Calculated properties

According to PET-OMat-S (machine-learned potential), BaMoSe3 (P63/mmc) has a C44 of 4.23 GPa and a Voigt-Reuss-Hill Poisson ratio ν_VRH of 0.385.
At the EAM (force field) level, Ta2Mo3 (I4/mmm) shows a lowest ω_opt(Γ) (< 0 if imaginary) of 91.35 cm⁻¹.
At the r²SCAN+D3(BJ) level, β-GaS (P63/mmc) (-1.5% uniaxial strain along [11-20]) shows a hole effective mass (harmonic mean over directions) of 0.483 m_e, an E_strain of 1.920 meV atom⁻¹ and an axial stress under uniaxial loading (tensile positive) of -1.840 GPa.
According to DFT (PBEsol), CaPtPd2 (P4/mmm) (remark: without LO-TO splitting) has a top zone-centre optical mode of 244 cm⁻¹.
At the HSEsol level, ReSTe (F-43m) shows a calculated lowest direct bandgap of 1.123 eV.
At the MACE-MPA-0 (machine-learned potential) level, CsAlCl2Br2 (R3m) shows a lowest ω_opt(Γ) (< 0 if imaginary) of -253.1 cm⁻¹.
At the PET-OMat-S (machine-learned potential) level, Sc3CoPb3Ge2 (P-62m) shows an atomic volume of 21.6 A^3/atom.
According to HSE06 hybrid DFT, SrAl2O4 (P21/m) has an atomic volume of 11.1 A^3/atom. When SrAl2O4 (P21) is measured, the volume is 13.71 Å³/atom (diffraction).
According to HSE06+BSE, Ba3V2O8 (R-3m) has a binding energy of the lowest Q = 0 exciton of 1.958 eV and a refractive index at 589 nm including excitonic effects of 1.995.
According to Stillinger-Weber (force field), Hg3SeTe2 (I-4m2) (under 6 GPa pressure) has an atomic volume of 28.3 A^3/atom.
According to r²SCAN+rVV10+SOC, Ag7Zr6F31 (R-3) (uniaxially strained by -0.5% along [11-20]) has a calculated lowest direct bandgap of 3.132 eV.
According to rVV10, C18H4F4N4S4 (P-1) has a hole effective mass (harmonic mean over directions) of 2.829 m_e.
At the DFT (PBEsol) level, Y6MoO12 (R-3) shows an enthalpy of formation of -3.41 eV atom⁻¹.
According to r2SCAN meta-GGA, Ca3Mn2O7 (I4/mmm) (remark: not the ground state) has an atomic volume of 11.0 A^3/atom. When Ca3Mn2O7 (Cmcm) is measured, the volume is 11.21 Å³/atom (diffraction).
At the r2SCAN meta-GGA level, Ag2Cr3NbS8 (R-3m) (uud state) shows a total magnetic moment per atom of 0.21 Bohr magnetons per atom.
At the PET-MAD-S 1.6 (machine-learned potential) level, orthorhombic ZnGeN2 (Pna21) shows an atomic volume of 11.3 A^3/atom. In experiments on ZnGeN2 (Pna21), the volume is 11.40 Å³/atom (diffraction).
According to DFT (PBEsol), BiAlB2O6 (C2) (remark: doubtful) has a hole effective mass (harmonic mean over directions) of 2.016 m_e.
According to HSE06 hybrid DFT, W3Pd2 (I4/mmm) (+2% biaxial strain in the (110) plane) (remark: doubtful) has an E_strain of 5.797 meV atom⁻¹.
At the RS-DDH level, Cs3SbF6 (R3) (at the lattice parameters of Rb3SbF6) shows a calculated bandgap energy of 7.55 eV.
At the r2SCAN meta-GGA level, MgPbHg2Te4 (I-42m) shows an effective mass of electrons of 0.24 m_e.
According to HSE12s, Li2MgTiS4 (I-4) has a calculated bandgap energy of 3.64 eV.
According to HSE06 hybrid DFT, MoWN4 (P-6m2) (+3% biaxial strain in the (11-20) plane) has an a-axis length of 2.947 Å, a c of 15.91 Å, a mass density of 9.547 g/cm³, an average nearest-neighbor distance of 1.652 Å, a shortest W–neighbor distance in the first coordination shell of 2.096 Å and a maximum first-shell bond length around tungsten of 2.142 Å.
At the optPBE-vdW level, Y2FeAl4Ge2 (I4/mmm) shows an enthalpy of formation of -0.62 eV atom⁻¹.
At the HSE06 hybrid DFT level, ScGe3 (Cmcm) (remark: doubtful: it includes the strain energy of another functional's geometry) shows an enthalpy of formation of -0.40 eV atom⁻¹.